First-principles data

When CdBaO2 in P3121, No. 152 is calculated with PBEsol, the average volume per atom is 19.3 Å^3/atom. Experimentally, CdBaO2 (Pnma) has a volume of 16.86 Å³/atom (diffraction).

When Au2C2N2SeS in Pm is calculated with PBEsol, the average volume per atom is 23.5 Å^3/atom.

When SnPt2Y in P63/mmc, No. 194 ([1-100] axis strained uniaxially by -3%) is calculated with PET-OMAD-S (machine-learned potential), the average volume per atom is 19.5 Å^3/atom.

We ran r2SCAN on AlHfZr4N6 in C2/m, No. 12 and found that its average volume per atom is 12.9 Å^3/atom.

When ordered Hf2TiSi0.5Ge1.5 in Amm2, No. 38 ([100] axis strained uniaxially by -1.2%) is calculated with PBEsol, the average volume per atom is 17.3 Å^3/atom.

We ran SevenNet-l3i5 (machine-learned potential) on LaIrSbO6 in P312 and found that its average volume per atom is 14.3 Å^3/atom.

We ran LDA on Al2In3N4Sb in R3m, No. 160 and found that its average volume per atom is 16.2 Å^3/atom.

We ran PET-OMat-S (machine-learned potential) on CsHSb2MoO9 in P21/c, No. 14 and found that its average volume per atom is 17.0 Å^3/atom.

When CuAu3Sc4 in P4/mmm, No. 123 is calculated with MACE-MPA-0 (machine-learned potential), the average volume per atom is 19.2 Å^3/atom.

When FeCl2F6 in R-3 is calculated with rev-vdW-DF2, the average volume per atom is 14.9 Å^3/atom.

We ran PBEsol on Tc2Ba6N6O in R-3, No. 148 and found that its average volume per atom is 21.1 Å^3/atom.

When Cu2Rh5 in Immm, No. 71 ([001] axis strained uniaxially by -1.2%) is calculated with r2SCAN, the average volume per atom is 13.1 Å^3/atom.

When CuPt4NiCo4 in Cm, No. 8 (at 6 gigapascals) is calculated with r2SCAN, the average volume per atom is 12.6 Å^3/atom.

We ran PBEsol on Fe2Ba3GeO9 in P-3m1, No. 164 and found that its average volume per atom is 11.9 Å^3/atom.

When NiB4 in R-3m, No. 166 ((0001) plane strained biaxially by -1.6%) is calculated with LDA, the average volume per atom is 6.9 Å^3/atom.

We ran PBEsol on HfAg2BaTeS2Se in P1, No. 1 and found that its average volume per atom is 26.7 Å^3/atom.

We ran r2SCAN on CsTaAs2O8 in C2/m (+1% biaxial strain in the (010) plane) and found that its average volume per atom is 18.2 Å^3/atom.

We ran PET-OMat-S (machine-learned potential) on TiCoCuAl in F-43m and found that its average volume per atom is 13.0 Å^3/atom.

When Be4KAs3 in P4/mmm, No. 123 is calculated with PBEsol, the average volume per atom is 17.1 Å^3/atom.

When ordered In0.25Ga0.75P in P3m1, No. 156 is calculated with rev-vdW-DF2, the average volume per atom is 21.8 Å^3/atom.

We ran r2SCAN on Sn5SiGe6 in P3m1, No. 156 ((0001) plane strained biaxially by -2%) and found that its average volume per atom is 26.7 Å^3/atom.

When C8H6N2O2S4 in P-1, No. 2 is calculated with rVV10, the average volume per atom is 12.2 Å^3/atom. When it is measured, the volume is 12.81 Å³/atom (298 K, diffraction).

We ran PBEsol on Mn3CoSn4 in P4/mmm and found that its average volume per atom is 16.7 Å^3/atom.

When ordered CdSe0.5Te0.5 in P4/nmm, No. 129 is calculated with vdW-DF-cx, the average volume per atom is 25.3 Å^3/atom.

We ran PBEsol on Sc4CoRu3C8 in I-42m (at 1.5 GPa) and found that its average volume per atom is 11.0 Å^3/atom.

When Fe2B in I4/mcm, No. 140 ((001) plane strained biaxially by +1.2%) is calculated with r2SCAN+rVV10 (remark: doubtful), the average volume per atom is 9.2 Å^3/atom. Measurements on unstrained Fe2B (I4/mcm) find a volume of 9.24 Å³/atom (diffraction).

When Mg3Cu4In in I4/mmm is calculated with r2SCAN+SOC, the average volume per atom is 15.4 Å^3/atom.

We ran PBEsol on RuNb3 in Pm-3n, No. 223 ([111] axis strained uniaxially by -0.5%) and found that its average volume per atom is 16.6 Å^3/atom.

We ran PBEsol on Mo4WNb in Cmmm, No. 65 and found that its average volume per atom is 15.7 Å^3/atom.

When ordered Ga0.25Al0.75P0.5Sb0.5 in Amm2, No. 38 is calculated with PET-MAD-S 1.6 (machine-learned potential), the average volume per atom is 24.6 Å^3/atom.

When AuPd3Lu in P1, No. 1 (P1-ordered, unlike-pair fraction 39%) is calculated with PET-OMAD-S (machine-learned potential), the average volume per atom is 16.7 Å^3/atom.

We ran PBEsol on PdLa4O7 in C2/m, No. 12 and found that its average volume per atom is 15.1 Å^3/atom. In the lab, PdLa4O7 (C2/m) shows a volume of 15.51 Å³/atom (diffraction).